Crystal, Space group, Case, Theory, Remark, Result, observed
Ni₃In₂Bi₂, #12, -, DFT-PBE, -, lattice constant a 12.59 Å; lattice constant b 4.249 Å; lattice constant c 5.470 Å; density 9.812 g/cm³; mean distance to the nearest neighbour 2.708 Å; β of the conventional cell 107.7 °, -
Hf₂Zr₃NbN₆, #10, "point defect S_N (next to 1 Hf, 1 Nb and 4 Zr), 1 in 12", DFT-PBEsol, -, lattice constant a 5.592 Å; lattice constant b 3.230 Å; lattice constant c 7.895 Å; mean distance from the doped site to its 6 nearest neighbours 2.458 Å; change in volume per atom 3.936 %, -
beta-Sn-type indium antimonide, -, -, DFT-PBEsol, -, lattice constant a 5.816 Å; lattice constant c 3.166 Å; density 7.339 g/cm³; mean distance to the nearest neighbour 3.014 Å; shortest distance between two atoms 3.014 Å, "InSb (cubic, F-43m): density = 5.78 g/cm³"
HfSnO₄, #12, -, DFT (r2SCAN), -, lattice constant a 11.15 Å; lattice constant b 3.993 Å; lattice constant c 7.958 Å; density 7.260 g/cm³; mean distance to the nearest neighbour 2.048 Å; β of the conventional cell 111.2 °, -
β-NaFeO2-type magnesium silicon nitride, -, "point defect Au_Mg, 1 in 8", DFT-PBE, -, lattice constant a 5.302 Å; lattice constant b 6.564 Å; lattice constant c 5.058 Å; mean distance from the doped site to its 4 nearest neighbours 2.283 Å; change in volume per atom 1.552 %, -
GeSb₂SeTe₃, #160, -, rev-vdW-DF2, -, lattice constant a 4.219 Å; lattice constant c 40.71 Å, -
Zr₂NbC₂N, #164, "point defect Ta_Nb, 1 in 4", DFT (r2SCAN), -, lattice constant a 3.254 Å; lattice constant c 7.914 Å; mean distance from the doped site to its 6 nearest neighbours 2.261 Å; change in volume per atom -0.163 %, -
MnCoPd2, Pmmm, -, DFT-PBE, -, lattice constant a 2.776 Å; lattice constant b 3.718 Å; lattice constant c 5.479 Å; density 9.594 g/cm³; mean distance to the nearest neighbour 2.685 Å; shortest distance between two atoms 2.675 Å, -
zinc-blende GeC, F-43m, "B substituting for C, 1 in 16", DFT (r2SCAN), -, lattice constant a 4.588 Å; mean distance from the doped site to its 4 nearest neighbours 2.009 Å; change in volume per atom 1.102 %, -
antifluorite lithium selenide, #225, "point defect As_Se, 1 in 16", DFT (r2SCAN), -, lattice constant a 5.980 Å; change in volume per atom 0.509 %, -
NaNbS2, P63/mmc, -, DFT (r2SCAN), -, lattice constant a 3.413 Å; lattice constant c 14.12 Å, "a = 3.336, c = 14.52 Å"
TaNbC₂, #187, "point defect S_C (next to 3 Nb and 2 Ta), 1 in 16", DFT (LDA), -, lattice constant a 3.695 Å; lattice constant c 4.412 Å; mean distance from the doped site to its 5 nearest neighbours 2.320 Å; change in volume per atom 2.498 %, -
LaSi₂NbO₈, #119, -, DFT (r2SCAN), -, lattice constant a 6.889 Å; lattice constant c 5.997 Å; density 4.854 g/cm³; mean distance to the nearest neighbour 1.740 Å; mean distance from Si to its 4 nearest neighbours 1.640 Å, -
Ga7P4As3, R3, -, DFT-PBEsol, -, lattice constant a 10.35 Å; lattice constant c 9.579 Å, -
Cd₄GeSiO₈, #156, "point defect F_O (site 3 of 4), 12.5% F", DFT-PBEsol, -, lattice constant a 6.417 Å; lattice constant c 5.526 Å; mean distance from the doped site to its nearest neighbour 1.663 Å; change in volume per atom 4.556 %, -
NbPbS₂, #194, "point defect I_S, 1 in 16", DFT (r2SCAN), -, lattice constant a 3.386 Å; lattice constant c 18.16 Å; mean distance from the doped site to its 3 nearest neighbours 2.791 Å; change in volume per atom 2.267 %, -
Mg₄S₃Te, #156, "point defect Cl_S (site 3 of 3), 8.33% Cl", DFT-PBEsol, -, lattice constant a 4.201 Å; lattice constant c 13.22 Å; mean distance from the doped site to its 4 nearest neighbours 2.651 Å; change in volume per atom 1.532 %, -
Cd₄S₃Te, #38, -, DFT-PBE, -, lattice constant a 4.319 Å; lattice constant b 8.646 Å; lattice constant c 12.19 Å; density 4.912 g/cm³; mean distance to the nearest neighbour 2.607 Å; mean distance from S to its 4 nearest neighbours 2.602 Å, -
AlBN₂, #160, -, DFT (r2SCAN), -, lattice constant a 2.848 Å; lattice constant c 27.90 Å, -
FeSnAs, #31, -, DFT-PBEsol, -, lattice constant a 2.996 Å; lattice constant b 5.718 Å; lattice constant c 6.078 Å; density 7.957 g/cm³; mean distance to the nearest neighbour 2.391 Å; shortest distance between two atoms 2.284 Å, -
RuPtGeSi, P21, -, DFT-PBE, -, lattice constant a 4.813 Å; lattice constant b 4.851 Å; lattice constant c 4.944 Å, -
CdO (cadmium oxide), #216, -, DFT-PBEsol, -, lattice constant a 5.048 Å; density 6.631 g/cm³; mean distance to the nearest neighbour 2.186 Å; mean distance from O to its 4 nearest neighbours 2.186 Å, "CdO (Fm-3m): density = 8.15 g/cm³ (293 K, crystalline)"
C49 zirconium disilicide, -, -, DFT (r2SCAN), -, lattice constant a 3.688 Å; lattice constant b 14.86 Å; lattice constant c 3.667 Å, "a = 3.706, b = 14.735, c = 3.672 Å (diffraction, on the paper's own axes)"
L12 Pd₃Fe, -, -, DFT-PBEsol, -, lattice constant a 3.826 Å, "a = 3.855 Å (Cu3Au type, X-ray diffraction)"
Si₄C₃Ge, #121, "point defect B_Si, 1 in 16", DFT-PBE, -, lattice constant a 4.638 Å; lattice constant c 9.256 Å; mean distance from the doped site to its 3 nearest neighbours 1.781 Å; change in volume per atom -2.423 %, -
PbGe₃O₈, #71, "point defect Sb_Ge (site 2 of 2), 1 in 6", DFT-PBEsol, -, lattice constant a 6.169 Å; lattice constant b 6.494 Å; lattice constant c 6.668 Å; mean distance from the doped site to its 6 nearest neighbours 2.015 Å; change in volume per atom 5.228 %, -
TaWMo₂S₈, #25, -, r²SCAN+rVV10, -, lattice constant a 3.217 Å; lattice constant b 12.30 Å; lattice constant c 5.574 Å, -
tetragonal cesium hydrogen difluoride, #140, "point defect K_Cs, 1 in 8", DFT-PBE, -, lattice constant a 6.197 Å; lattice constant c 7.805 Å; mean distance from the doped site to its 8 nearest neighbours 2.944 Å; change in volume per atom -3.252 %, -
TaMoN₂, #164, -, DFT-PBE, -, lattice constant a 2.892 Å; lattice constant c 5.782 Å; density 12.09 g/cm³; mean distance to the nearest neighbour 2.205 Å; shortest distance between two atoms 2.202 Å, -
SnGeTe₂, #8, "point defect Al_Sn, 1 in 9", DFT (r2SCAN), "doubtful: the cells may differ in a second way, such as a distortion that only some of them made, so their differences needn't come from the stated change", lattice constant a 7.911 Å; lattice constant b 4.301 Å; lattice constant c 7.531 Å; mean distance from the doped site to its 6 nearest neighbours 3.024 Å; change in volume per atom -1.597 %, -
FeCr2S4, I41/amd, "Co substituting for Cr, 1 in 8", DFT-PBEsol, -, lattice constant a 6.820 Å; lattice constant c 9.636 Å; mean distance from the doped site to its 6 nearest neighbours 2.279 Å; change in volume per atom -1.692 %, -
VTaNbC3, P-1, -, DFT-PBEsol, -, lattice constant a 3.084 Å; lattice constant b 5.345 Å; lattice constant c 8.083 Å, -